{"formula": "monoclinic Cu2Fe4S7", "sg": "C2", "xc": "r2SCAN", "largest atomic moment [μB]": 3.34, "magnetisation [T]": 0.00, "lead of parallel spins over the best other order [meV per magnetic atom]": -468}
{"formula": "anti-CdCl2-type cesium monoxide", "xc": "evGW0 from PBE", "least direct gap by evGW0 [eV]": 3.12, "measured": "smallest direct gap 2.2 eV (powder, 4.2 K, optical absorption)"}
{"formula": "monoclinic GaLiO6Si2", "sg": "Cc", "xc": "r2SCAN", "volume [Å³/atom]": 16.9, "measured": "GaLiO6Si2 (P21/c): volume 10.10 Å³/atom (280 K, diffraction)"}
{"formula": "Sr2Mn3O8", "sg": "C2/m", "xc": "r²SCAN+U", "remark": "the magnetic order is undecided", "magnetic moment [μB/atom]": 0.69}
{"formula": "LiF·2H2O", "sg": "Pna21", "xc": "r2SCAN", "formation energy [eV/atom]": -1.54}
{"formula": "monoclinic Bi2CoHfO6", "sg": "Pc", "xc": "r²SCAN+U", "density [g/cm³]": 9.36}
{"formula": "LiCa3OsO6", "sg": "R-3c", "xc": "r²SCAN with spin-orbit coupling, self-consistent", "self-consistent anisotropy constant K in r2SCAN [MJ/m³]": -1.50, "self-consistent anisotropy energy per magnetic atom in r2SCAN [meV]": -1.243}
{"formula": "ScTi2Co4Sn", "sg": "I4/mmm", "xc": "r2SCAN", "remark": "the magnetic order is undecided", "magnetic moment [μB/atom]": 0.00}